Simulation summary

| Formula | Symmetry | System | Theory | Remark | Result | experimental value |
|---|---|---|---|---|---|---|
| Pt3IrGeSi3 | Pm | - | optB88-vdW | - | DOS within ~0.2 eV of EF 0.263 states/eV per atom | - |
| ordered W0.5Mo0.5S1.5Se0.5 | - | atomically thin sheet, -0.8% uniaxial strain in its plane, at right angles to a shortest lattice vector | PET-OMAD-S (machine-learned potential) | - | ΔE vs. the undeformed cell 0.704 meV/atom; 2D uniaxial stress σ (positive in tension) -0.973 N/m | - |
| V6Mn2Co4C | Fd-3m | - | PBE | - | V/N 11.6 Å³/atom | - |
| ordered GeS0.5Se0.5 | Pmn2_1 | +1.2% biaxial strain in the (010) plane | LDA | - | electron effective mass 0.20 m_0 | - |
| zinc-blende GaBi | F-43m | at 4 GPa | PBE | - | V/N 30.7 Å³/atom | - |
| zinc-blende ZnS | - | - | LDA | doubtful: it includes the strain energy of another functional's geometry | ΔEf -0.90 eV atom⁻¹ | formation enthalpy = -205.98 kJ/mol, or -1.0674 eV/atom (298 K, more stable of two crystalline forms) |
| K | Im-3m | - | PBE | - | V/N 70.9 Å³/atom | volume = 75.62 Å³/atom (diffraction) |
| Zn2HfGeO6 | R3 | - | SevenNet-l3i5 (machine-learned potential) | - | modulus of rigidity (Hill average) 82.34 GPa; polycrystalline Young's modulus (Hill) 215.8 GPa; elastic stiffness c11 330.9 GPa; elastic stiffness c12 154.6 GPa; elastic stiffness c13 125.2 GPa; elastic stiffness c33 258.2 GPa | - |